At the r2SCAN level, Bi<sub>2</sub>Co<sub>2</sub>O<sub>7</sub> in Fd-3m shows a mean atomic volume of 11.2 Å³ per atom.
At the r2SCAN level, Cu3Ta7O19 in P63/m shows a mean atomic volume of 11.7 Å³ per atom.
At the r2SCAN level, Se<sub>3</sub>O<sub>4</sub> in P3<sub>1</sub>21 shows a mean atomic volume of 19.9 Å³ per atom.
At the r2SCAN level, Sc2Zr4Pb2C5 in P-3m1 shows a mean atomic volume of 16.1 Å³ per atom.
According to r2SCAN, Sc2Hf2ZrCoNi4Sn5 in C2 has a mean atomic volume of 19.1 Å³ per atom.
At the r2SCAN level, Ta<sub>2</sub>OsAl<sub>3</sub> in P6<sub>3</sub>/mmc shows a mean atomic volume of 15.3 Å³ per atom.
Experiment gives Tl3TaS4 (I-43m) a volume of 28.20 Å³/atom (diffraction). According to r2SCAN+rVV10, Tl<sub>3</sub>TaS<sub>4</sub> in I-43m has a mean atomic volume of 28.1 Å³ per atom.
According to HSE06+D3, W<sub>3</sub>Mo<sub>6</sub>Se<sub>4</sub>S<sub>38</sub> in C2 has a mean atomic volume of 22.7 Å³ per atom.
According to r2SCAN, MgScGaTiO<sub>6</sub> in P2/m has a mean atomic volume of 11.5 Å³ per atom.
At the r2SCAN+U level, CaAgMo<sub>2</sub>O<sub>8</sub> in P2<sub>1</sub> shows a mean atomic volume of 12.9 Å³ per atom.
At the r2SCAN level, Sn2(AsO4)(PO4)(OH)2·2H2O in P-1 shows a mean atomic volume of 11.3 Å³ per atom.
According to HSE06, SnGe<sub>5</sub>Si<sub>2</sub> in I-4 has a mean atomic volume of 23.4 Å³ per atom.
According to HSE06, NaHfBO<sub>4</sub> in Pnma has a mean atomic volume of 10.6 Å³ per atom.
According to r2SCAN, Na<sub>8</sub>Al<sub>6</sub>Si<sub>6</sub>O<sub>25</sub> in P23 has a mean atomic volume of 15.6 Å³ per atom.
According to r2SCAN, magnesium orthostannate in Pnma has a mean atomic volume of 11.6 Å³ per atom.
At the r2SCAN+rVV10 level, CuInHfS4 in Imma shows a mean atomic volume of 20.3 Å³ per atom.
At the r2SCANh level, Li<sub>2</sub>HfSe<sub>3</sub> in C2/m shows a mean atomic volume of 20.5 Å³ per atom.
At the r2SCAN level, Sc<sub>15</sub>Ga<sub>5</sub>Sn<sub>4</sub> in Cmcm shows a mean atomic volume of 22.1 Å³ per atom.
At the r2SCAN level, Hf<sub>3</sub>Mo<sub>2</sub>Si<sub>4</sub> in P2<sub>1</sub>2<sub>1</sub>2<sub>1</sub> shows a mean atomic volume of 16.1 Å³ per atom.
According to r2SCAN, VBe2C2 in P-3m1 has a mean atomic volume of 7.7 Å³ per atom.
Experimentally, MgF2 (P42/mnm) has a volume of 10.73 Å³/atom (diffraction). According to r2SCAN+rVV10, MgF2 in P2/m has a mean atomic volume of 11.2 Å³ per atom.
According to r2SCAN, CuBF4 in I-4 has a mean atomic volume of 12.4 Å³ per atom.
According to r2SCAN, HfZnGa5 in P4/mmm has a mean atomic volume of 17.4 Å³ per atom.
According to r2SCAN, Ca<sub>2</sub>Au<sub>2</sub>O<sub>7</sub> in Imma has a mean atomic volume of 12.4 Å³ per atom.